Simulation summary

Q: What does LDA give for tetragonal O3PbTi [P4mm, tetragonal] (remark: doubtful: it includes the strain energy of another functional's geometry)?
A: The formation energy is -2.61 eV atom⁻¹.
Experimentally, it has a formation enthalpy of -1194 kJ/mol (298 K, Kubaschewski's thermochemical tables).

Q: What does rev-vdW-DF2 give for hexagonal Se2TaTe2W [P-6m2, hexagonal] (-3% uniaxial strain along [1-100])?
A: The mean atomic volume is 23.2 Å3/atom.

Q: What does revPBE give for tetragonal GaN2Sc [P-4m2, tetragonal]?
A: The mean atomic volume is 13.6 Å3/atom.

Q: What does PBE give for HfPd4AuZn2 [R-3m]?
A: The formation energy is -0.51 eV atom⁻¹.

Task: estimate the GFN1-xTB (tight binding) result for NiSi2 [Fm-3m] (-1.5% biaxial strain in the (001) plane).
Answer: wavenumber of the lowest-lying optical phonon at the Brillouin zone centre (negative if imaginary) 142.1 1/cm

Q: What does r2SCAN give for tetragonal Ba3Hf2O9Pb [P4/mmm, tetragonal]?
A: The K0 is 155 GPa.

Task: estimate the PBE result for RuRhAl2 [P2/m].
Answer: DOS near EF (about ±0.4 eV) 0.373 states/eV per atom

Task: estimate the PET-OMat-S+D3(BJ) (machine-learned potential) result for zinc-blende InP (-1% biaxial strain in the (001) plane).
Answer: E(ε) − E(0) 1.375 meV/atom and average in-plane normal stress (+ tensile, − compressive) -0.857 GPa

Task: estimate the PET-OMAD-S (machine-learned potential) result for a two-dimensional structure of S2Sn (remark: without LO-TO splitting).
Answer: highest phonon wavenumber at q = 0 (without LO–TO splitting) 351 1/cm

Task: estimate the PBE+D3(BJ) result for HfPtS2Se2 [P3m1].
Answer: formation energy -1.01 eV atom⁻¹

Q: What does HSE06 give for trigonal BaCOSn [P3m1, trigonal] (on the lattice of BaGeCO)?
A: The calculated minimum direct energy gap is 1.866 eV.

Task: estimate the PET-OMat-S (machine-learned potential) result for tetragonal GePt2Si [P4mm, tetragonal].
Answer: formation energy -0.47 eV atom⁻¹

Task: estimate the SCAN result for Pt3Cd3Pb2 [Pmm2] (remark: doubtful).
Answer: DOS near EF (about ±0.2 eV) 0.351 states/eV per atom

Task: estimate the PBE result for HfV6In6 [Cmmm].
Answer: formation energy 0.11 eV atom⁻¹

Q: What does PBE give for rhombohedral Al2In3PSb4 [R3m, rhombohedral]?
A: The formation energy is -0.14 eV atom⁻¹.

Task: estimate the PET-OMat-S (machine-learned potential) result for LaMn2Li3 [P6/mmm] (+2.4% uniaxial strain along [1-100]).
Answer: E(ε) − E(0) 0.779 meV/atom and uniaxial stress (+ tensile, − compressive) 0.461 GPa

Q: What does PBEsol give for trigonal H3Li2Na [P-3m1, trigonal] (-1% uniaxial strain along [11-20])?
A: The E(ε) − E(0) is 0.219 meV/atom and the uniaxial stress (+ tensile, − compressive) is -0.708 GPa.

Task: estimate the PBEsol result for Zr2SiC3 [Cm].
Answer: DOS near EF (about ±0.2 eV) 0.413 states/eV per atom

Q: What does PBEsol give for a two-dimensional structure of BiSb3Te6?
A: The electron affinity χ is 4.33 eV.

Task: estimate the PBE+D3(BJ) result for trigonal S2Se2VW [P3m1, trigonal] (on the lattice of TaWS2Se2).
Answer: DOS near EF (about ±0.2 eV) 0.266 states/eV per atom, spin polarization around the Fermi energy -49.41 % and maximum local spin moment 0.785 Bohr magnetons

Q: What does LDA (VWN) give for CaCu5-type Co5Y?
A: The DOS near EF (about ±0.2 eV) is 1.696 states/eV per atom, the spin polarization around the Fermi energy is -68.46 % and the maximum local spin moment is 1.421 Bohr magnetons.
In experiments on it, the ordered moment is 1.48 μB (for Co, 290 K, neutron powder diffraction).

Task: estimate the PBE result for a two-dimensional structure of ClPW (+1% biaxial strain in its plane).
Answer: E(ε) − E(0) 2.218 meV/atom and mean in-plane 2D stress (positive = tensile) 1.242 N/m

Task: estimate the PBE result for Zr5Bi3P [P63/mcm] (on the lattice of Zr5Bi3As).
Answer: average nearest-neighbor distance 2.869 Å and ⟨dNN⟩ (P site, 8-fold coordination) 2.731 Å

Q: What does r2SCAN give for orthorhombic MoO6W [Amm2, orthorhombic] (+0.8% biaxial strain in the (001) plane) (remark: doubtful: it includes the strain energy of another functional's geometry)?
A: The E(ε) − E(0) is 1.986 meV/atom.

Task: estimate the CHGNet 0.3.0 (machine-learned potential) result for cubic Ni3Sb [Pm-3m, cubic].
Answer: K0 196 GPa

Q: What does PBE+D3(BJ) give for SrAl2B2O7 [R32]?
A: The formation energy is -2.83 eV atom⁻¹.

Task: estimate the PBE+U result for inverse trirutile Mn2O6Te [P42/mnm, tetragonal].
Answer: mean atomic volume 11.4 Å3/atom

Task: estimate the PBEsol result for trigonal CsF6TiTl [P3m1, trigonal] (-2% uniaxial strain along [11-20]).
Answer: mean strain normal to the load axis 0.938 %

Task: estimate the PBEsol result for orthorhombic N4NbTaZr2 [Pmm2, orthorhombic].
Answer: mean atomic volume 11.0 Å3/atom

Task: estimate the WC result for hexagonal MnNbSi [P-62m, hexagonal].
Answer: formation energy -0.61 eV atom⁻¹

Q: What does r2SCAN give for orthorhombic Fe2Lu2O5 [Pbam, orthorhombic]?
A: The calculated Eg sampled on the k-grid (possibly larger than the full-zone gap, set to 0 when less than 0.1 eV) is 0.62 eV.

Q: What does PET-MAD-S 1.6 (machine-learned potential) give for TlPbI3 [Pm-3m] (at 4 GPa) (remark: without LO-TO splitting)?
A: The highest phonon wavenumber at q = 0 (without LO–TO splitting) is 147 1/cm.